DFT results

When AlGaInN<sub>3</sub> (#156) is calculated with PET-MAD-S 1.6+D3(BJ) (machine-learned potential), the G<sub>H</sub> is 88.42 GPa, the VRH-averaged elastic modulus E is 227.9 GPa, the elastic stiffness c11 is 320.1 GPa, the elastic stiffness c12 is 111.8 GPa, the elastic stiffness c13 is 91.44 GPa and the elastic stiffness c33 is 391.4 GPa.

We ran GW (G0W0@PBE) on HfSSe (#11) and found that its calculated band-gap energy is 1.26 eV.

We ran DFT-PBEsol on a sheet of BiSbTe3 (+0.5% biaxial strain in its plane) and found that its average nearest-neighbor distance is 3.044 Å, its distance between the outermost atomic planes is 7.393 Å, its min. Bi–1NN distance is 3.040 Å and its longest Bi–X distance (X = first-shell neighbor) is 3.227 Å.

When ordered Ga<sub>0.5</sub>Al<sub>0.5</sub>P (#115) (+2.4% (110) biaxial strain) is calculated with rSCAN, the volume per atom is 21.0 A^3/atom.

We ran DFT-PBEsol on ordered Cd<sub>0.5</sub>Zn<sub>0.5</sub>GeO<sub>3</sub> (#146) and found that its formation energy is -1.60 eV per atom.

We ran DFT (r2SCAN) on ordered SnS<sub>0.8</sub>Se<sub>0.2</sub> (#12) (cell parameters taken from Pb<sub>5</sub>S<sub>4</sub>Se) and found that its calculated band-gap energy is 0.00 eV. As measured, SnS0.8Se0.2 (alloy, orthorhombic, Pnma) has a smallest direct gap of 1.2 eV (film, UV-Vis transmission).

When Ba<sub>2</sub>S<sub>6</sub>TiV (#164) (+2% (0001) biaxial strain) is calculated with DFT-PBEsol, the maximum local spin moment is 0.194 Bohr magnetons.

When CoNi3 (R-3m) is calculated with PET-OMat-S (machine-learned potential), the volume per atom is 10.8 A^3/atom.

When ordered In<sub>0.5</sub>Sc<sub>0.25</sub>Al<sub>0.25</sub>N (#8) is calculated with DFT-PBE, the G<sub>H</sub> is 58.30 GPa, the VRH-averaged elastic modulus E is 153.6 GPa, the ν (Hill average) is 0.317, the longitudinal sound velocity v<sub>l</sub> (polycrystalline) is 6.460 km/s and the shear sound speed (polycrystalline) is 3.343 km/s.

When Al<sub>5</sub>Co<sub>3</sub> (#6) (-2% (001) biaxial strain) is calculated with DFT-PBEsol, the longest Al–X distance (X = first-shell neighbor) is 2.934 Å and the ε<sub>⊥</sub> (normal to the (001) plane) is 1.587 %.

We ran DFT-PBE on FeLiO<sub>4</sub>P (#43) (ferromagnetically ordered) and found that its volume per atom is 10.7 A^3/atom. In the lab, FeLiO4P (Pnma) shows a volume of 10.41 Å³/atom (293 K, diffraction).

When h-BN is calculated with GFN1-xTB (tight binding), the volume per atom is 9.2 A^3/atom. Experimentally, it has a volume of 9.04 Å³/atom (diffraction).

We ran BLYP on CuS<sub>3</sub>ScSr (#63) and found that its volume per atom is 21.7 A^3/atom.

We ran DFT (LDA) on WS2 (P63/mmc) (+1% biaxial strain in the (0001) plane) and found that its calculated minimum direct band gap is 1.733 eV. Experimentally, unstrained WS2 (P63/mmc) has a smallest direct gap of 2.0 eV (300 K, A exciton transition energy, exciton binding not added).

When ordered Sc<sub>0.5</sub>Al<sub>0.5</sub>N (#156) (uniaxial strain ε = -3.6% along [11-20]) is calculated with GLLB-SC, the electron effective mass is 0.34 m_e.

We ran DFT (LDA) on Cd2Mn2SeTe3 (Cm) (+4.5% biaxial strain in the (001) plane) and found that its net spin moment is 1.25 μB/atom.